Calculated properties

Formula  Space group  Theory  Shear modulus G [GPa]  Tensile modulus [GPa]  experiment
Al3 Co1 O6  #146  r2SCAN+U  165  408  -
Sn1 Ti3  #63  DFT-r2SCAN  50  131  -
half-Heusler CePtBi  -  DFT-r2SCAN  37  97  -
Ca2 O12 Si4 Zr1  #11  DFT-r2SCAN  48  123  -
K1 Pt2 S3  #166  DFT-r2SCAN  17  45  -
pyrite-type PtBi2  -  DFT-r2SCAN  33  90  -
Sb1 Ti1  #194  DFT-r2SCAN  47  119  -
As14 Ba3  #14  DFT-r2SCAN  12  29  -
Na4CdP2  R-3m  DFT-r2SCAN  14  35  -
ferroelectric RbH2PO4  -  DFT-r2SCAN  14  35  -
orthorhombic CaZrO3  -  DFT-r2SCAN  94  236  Young's modulus = 180 GPa (ceramic)
Ga5 Mn2 Ti1  #139  DFT-r2SCAN  73  175  -
Bi2Au4O5  Pnna  DFT-r2SCAN  20  53  -
Cr1 O4 Ta1  #109  DFT-r2SCAN  115  296  Cr1 O4 Ta1 (alloy, P42/mnm): shear modulus = 107 GPa, Young's modulus = 268 GPa
B2 Co1 W2  #71  DFT-PBEsol  225  559  -
cubic AlN  #216  r2SCAN+rVV10  132  327  AlN (P63mc): shear modulus = 131 GPa (ceramic, average over several tests, plate impact tests), Young's modulus = 310 GPa (ceramic, 99.8% pure)